DFT results

rutile (titanium dioxide), biaxially strained by -0.75% in the (100) plane
functional: DFT (PBE)
energy relative to the unstrained cell: 1.210 meV/atom
mean in-plane stress, positive in tension: -2.392 GPa

InBSb2 in P-4m2, biaxially strained by +2% in the (001) plane
functional: DFT (PBE)
remark: without LO-TO splitting
highest zone-center phonon: 457 cm-1

ordered Sn0.25Si0.75C in P3m1, biaxially strained by +1.5% in the (0001) plane
functional: GFN1-xTB (tight binding)
theoretical smallest direct gap: 2.616 eV

ScHO2 in Cmc21
functional: GW (G0W0 from PBE)
theoretical band gap: 6.83 eV

InNbC2 in P63mc
functional: DFT (PBEsol)
formation energy: 0.53 eV/atom

TaW3S2Se6 in Pm, uniaxial strain ε = -0.75% along [001]
functional: PBE+D3(BJ)
volume: 19.3 Å³/atom

Co2Ni5 in Immm, uniaxial strain ε = +2% along [100]
functional: LDA (VWN)
magnetic moment: 0.89 μB/atom

CuZnS2 in P3m1, +3% biaxial strain in the (0001) plane, other dimensions held
functional: DFT (r2SCAN)
density of states within about 0.2 eV of the Fermi level: 0.520 states/eV per atom
mean Fermi velocity: 3.597 10⁵ m/s
energy relative to the unstrained cell: 18.36 meV/atom
mean in-plane stress, positive in tension: 5.015 GPa

Sm2Ni3Si5 in Ibam
functional: DFT (PBE)
formation energy: -0.79 eV/atom

PbGe3SeSTe2 in Pm
functional: PET-OMat-S (machine-learned potential)
shear modulus (Hill average): 14.88 GPa
Young's modulus (Hill average): 38.54 GPa
Poisson's ratio (Hill average): 0.295
longitudinal speed of sound in a polycrystal: 2.928 km/s
transverse speed of sound in a polycrystal: 1.580 km/s
elastic Debye temperature: 173.8 K

L12 Pd3Pt in Pm-3m
functional: DFT (PBE)
volume: 15.3 Å³/atom

Au4CuIn2Sn in Pmm2
functional: DFT (r2SCAN)
density of states within about 0.2 eV of the Fermi level: 0.329 states/eV per atom

ordered Cd0.5Zn0.5Se in P-4m2, biaxially strained by +1% in the (001) plane
functional: DFT (PBEsol)
electron effective mass: 0.07 m_e

γ-GaSe in R3m, +1% biaxial strain in the (0001) plane
functional: DFT (r2SCAN)
theoretical band gap: 1.21 eV
experimental value: unstrained GaSe (R3m): band gap 2.01 eV (295 K, photoluminescence peak)

ordered CdSe0.5Te0.5 in P3m1
functional: DFT (PBE)
volume: 33.1 Å³/atom

SrPbTi2O6 in Fm-3m
functional: PW91
Poisson's ratio (Hill average): 0.255
longitudinal speed of sound in a polycrystal: 7.069 km/s
transverse speed of sound in a polycrystal: 4.056 km/s
elastic Debye temperature: 580.7 K

In5Ga3Se6S2 in P3m1, uniaxial strain ε = -1.6% along [0001]
functional: PBE+D3(BJ)
hole mass (harmonic mean over directions): 0.157 m_e
energy relative to the unstrained cell: 0.881 meV/atom
uniaxial stress, positive in tension: -0.634 GPa

ordered Zr0.5Ti0.5Si in P21/m, biaxially strained by +0.8% in the (001) plane
functional: DFT (PBE)
lattice constant a: 5.223 Å
lattice constant b: 3.753 Å
lattice constant c: 6.767 Å
density: 4.889 g/cm³
mean distance to the nearest neighbour: 2.564 Å
shortest distance from Si to its first shell of neighbours: 2.442 Å

chalcopyrite magnesium silicon phosphide in I-42d
functional: rev-vdW-DF2
volume: 21.0 Å³/atom
experimental value: volume 20.65 Å³/atom (diffraction)

LiHfZr2 in Pmm2, -1.5% uniaxial strain along [001]
functional: DFT (PBEsol)
volume: 20.8 Å³/atom

NaInH4 in R-3m
functional: rev-vdW-DF2
formation energy: 0.24 eV/atom

ordered Zr0.25Ti0.75O2 in Pm, uniaxial strain ε = +1% along [100]
functional: PET-OMat-S (machine-learned potential)
volume: 18.2 Å³/atom

In6GaAlN8 in Pm
functional: PET-OMAD-S (machine-learned potential)
formation energy: -0.21 eV/atom

rutile MgF2 in P42/mnm
functional: DFT (PBE)
remark: without LO-TO splitting
highest zone-center phonon: 494 cm-1
experimental value: highest zone-centre phonon 511.2 cm⁻¹ (rutile, single crystal, 300 K, Raman spectroscopy)